Calculated properties

Task: estimate the DFT-LDA result for a (11$\bar{2}$0)-oriented trigonal NbWC surface [P3m1] (6.2 Å thick film).
Answer: vacuum work function 3.74 eV

Q: What does PW91 give for a film, in (111) orientation, of Zr (approximately 10 Å thick, with Ti on the outermost Zr sites)?
A: The vacuum work function is 3.89 eV.

Q: What does DFT (PBE) give for a film, in (110) orientation, of CoGa (film thickness ~12 Å)?
A: The vacuum work function is 4.82 eV.

Q: What does DFT (r2SCAN) give for a (11$\bar{2}$0)-oriented V$_2$CAs MAX phase surface (7.7 Å thick film)?
A: The vacuum work function is 4.60 eV.

Task: estimate the DFT-LDA result for a two-dimensional structure of monoclinic Ti$_2$Sn$_2$MoSe$_{10}$ [C2] (1-layer slab).
Answer: vacuum work function 5.61 eV

Measurements on the (111) surface of Rh (Fm-3m) find a work function of 5.46 eV (single crystal, (111) face, recommended value from a review of measurements).
Task: estimate the DFT (r2SCAN) result for the (111) surface of Rh [Fm-3m] (10.9 Å film).
Answer: vacuum work function 5.16 eV

Task: estimate the hybrid DFT (HSE06) result for a v$_{\mathrm{O}}^{0}$ center in a sheet of IrO$_2$ (supercell size: 36 atoms) (remark: doubtful: this k-mesh is coarse for a metal).
Answer: vacuum work function 7.38 eV

Task: estimate the DFT (PBEsol) result for a (110)-oriented orthorhombic TiWSi$_4$ surface [F222] (4.0 Å thick film).
Answer: vacuum work function 4.29 eV

Task: estimate the RPBE result for the (010) surface of CoNiSi2 [Pmn21] (15.5 Å film).
Answer: vacuum work function 4.64 eV

Q: What does DFT (PBE) give for the (001) surface of FeTi2S2Se2 [C2/m] (10.5 Å film) (remark: doubtful)?
A: The vacuum work function is 4.75 eV.

Experiment gives NbC (Fm-3m) a work function of 4.02 eV (298 K).
Q: What does DFT (PBEsol) give for a (001)-oriented rock-salt NbC surface [Fm$\bar{3}$m] (6.7 Å thick film)?
A: The vacuum work function is 3.63 eV.

Q: What does DFT (PBE) give for a (010)-oriented orthorhombic ZrGa$_2$ surface [Cmmm] (6.5 Å thick film)?
A: The vacuum work function is 3.93 eV.

Experimentally, VSe2 (P-3m1) has a work function of 5 eV (film, 1 layer, 300 K, synchrotron photoemission).
Q: What does PBE+D3(BJ) give for a two-dimensional structure of trigonal VSe$_2$ [P$\bar{3}$m1] (1-layer slab) (remark: not the ground state)?
A: The vacuum work function is 4.95 eV.

Q: What does PBE+D3(BJ) give for a two-dimensional structure of monoclinic MoReS$_4$ [Cm] (1-layer slab)?
A: The vacuum work function is 4.54 eV.

Task: estimate the DFT (PBEsol) result for a film, in (001) orientation, of NiSi (approximately 11 Å thick, with Ge on the outermost Si sites).
Answer: vacuum work function 4.54 eV

Q: What does rev-vdW-DF2 give for the (001) surface of TaNb2CN2 [Immm] (14.2 Å film)?
A: The vacuum work function is 3.77 eV.

Task: estimate the DFT-LDA result for a (010)-oriented monoclinic Li$_2$TaNbN$_4$ surface [C2/m] (4.6 Å thick film).
Answer: vacuum work function 4.50 eV

Q: What does DFT (PBEsol) give for a (010)-oriented orthorhombic Ni$_2$GeSi surface [Pmc2$_1$] (11.2 Å thick film)?
A: The vacuum work function is 4.47 eV.

Task: estimate the DFT (PBE) result for the (100) surface of AgCuAu2Sn2 [Immm] (8.0 Å film).
Answer: vacuum work function 4.37 eV

Task: estimate the DFT (PBE) result for a (100) film of Pt2GeSi (about 7 Å thick (on the ordered crystal's own axes), with Sn for the outermost Ge).
Answer: vacuum work function 4.68 eV

Task: estimate the DFT (r2SCAN) result for a (11$\bar{2}$0)-oriented trigonal TaWN$_2$ surface [P3m1] (7.6 Å thick film).
Answer: vacuum work function 3.80 eV

Task: estimate the DFT (r2SCAN) result for a two-dimensional structure of monoclinic TaMoSe$_4$ [Cm] (1-layer slab).
Answer: vacuum work function 5.56 eV

Task: estimate the DFT (r2SCAN) result for a (010)-oriented monoclinic PtPdMg$_2$ surface [C2/m] (9.0 Å thick film).
Answer: vacuum work function 3.84 eV

Task: estimate the DFT (PBEsol) result for a (110)-oriented orthorhombic PtCuAl$_4$ surface [Cmme] (4.4 Å thick film).
Answer: vacuum work function 4.45 eV